DFT results

Task: estimate the BLYP result for Co6BPb2 (space group P-62m).
Answer: electronic density of states near the Fermi level (within about 0.2 eV) 1.483 states/eV per atom, DOS spin polarization near E_F -74.29 % and maximum spin magnetic moment on a single atom 1.175 μ_B

Q: What does r²SCAN-L give for CoPtGeSi₃ (space group R3m)?
A: The electronic density of states near the Fermi level (within about 0.2 eV) is 0.229 states/eV per atom.

Q: What does DFT (PBEsol) give for RhPdAs (space group P6̄2m) (uniaxial strain ε = +1% along [0001])?
A: The electronic density of states near the Fermi level (within about 0.2 eV) is 0.281 states/eV per atom, the total energy per atom referenced to zero strain is 0.452 meV per atom and the uniaxial stress (tension positive) is 1.173 GPa.

Task: estimate the r2SCAN meta-GGA result for ordered Hf₀.₅Ti₀.₅RuN (space group Pm).
Answer: electronic density of states near the Fermi level (within about 0.2 eV) 0.347 states/eV per atom

Task: estimate the DFT-LDA result for MnAu5Ag2 (space group I4/mmm).
Answer: electronic density of states near the Fermi level (within about 0.2 eV) 0.332 states/eV per atom, DOS spin polarization near E_F -13.27 %, maximum spin magnetic moment on a single atom 3.973 μ_B and orbital moment m_orb of the most strongly magnetic element -0.012 μ_B

Q: What does r2SCAN meta-GGA give for Gd₂C (space group R3̄m) (uniaxial strain ε = -1% along [0001])?
A: The electronic density of states near the Fermi level (within about 0.2 eV) is 0.438 states/eV per atom, the mean Fermi velocity ⟨v_F⟩ is 3.385 10⁵ m/s, the DOS spin polarization near E_F is 4.79 %, the maximum spin magnetic moment on a single atom is 7.181 μ_B, the total energy per atom referenced to zero strain is 0.533 meV per atom and the uniaxial stress (tension positive) is -0.613 GPa.

Q: What does BEEF-vdW give for Nb7Ni (space group Im-3m) (on the lattice of V7Ni)?
A: The electronic density of states near the Fermi level (within about 0.2 eV) is 0.731 states/eV per atom, the G_H is 135.1 GPa, the isotropic Young's modulus in the Voigt–Reuss–Hill (VRH) scheme is 367.6 GPa, the C11 is 619.6 GPa, the C12 is 350.7 GPa and the C44 is 135.5 GPa.

When MnGe (B20 cubic, P213) is measured, the ordered moment is 1.83 μB (for Mn, 10 K, neutron powder diffraction).
Task: estimate the DFT-LDA result for MnGe (space group P6/mmm).
Answer: electronic density of states near the Fermi level (within about 0.2 eV) 0.903 states/eV per atom, DOS spin polarization near E_F 40.77 % and maximum spin magnetic moment on a single atom 1.552 μ_B

Task: estimate the HSE06 hybrid DFT result for CuPtNi2Al2 (space group Amm2) (-1.6% uniaxial strain along [001]).
Answer: electronic density of states near the Fermi level (within about 0.2 eV) 0.280 states/eV per atom, total energy per atom referenced to zero strain 1.448 meV per atom and uniaxial stress (tension positive) -2.290 GPa

Q: What does HSE06 hybrid DFT give for Co₂Ag (space group I4/mcm) (using the Co₂Cu cell parameters)?
A: The electronic density of states near the Fermi level (within about 0.2 eV) is 0.279 states/eV per atom, the DOS spin polarization near E_F is -27.42 % and the maximum spin magnetic moment on a single atom is 2.002 μ_B.

Q: What does HSE06 hybrid DFT give for Rh3Te4 (space group C2/m)?
A: The electronic density of states near the Fermi level (within about 0.2 eV) is 0.277 states/eV per atom.

Task: estimate the GAM result for NiPt₂Ge₂ (space group P4/mbm) (pressure: 5 GPa) (remark: doubtful: it relaxed to a cell whose proportions differ from the given one's by over 8%).
Answer: electronic density of states near the Fermi level (within about 0.2 eV) 0.216 states/eV per atom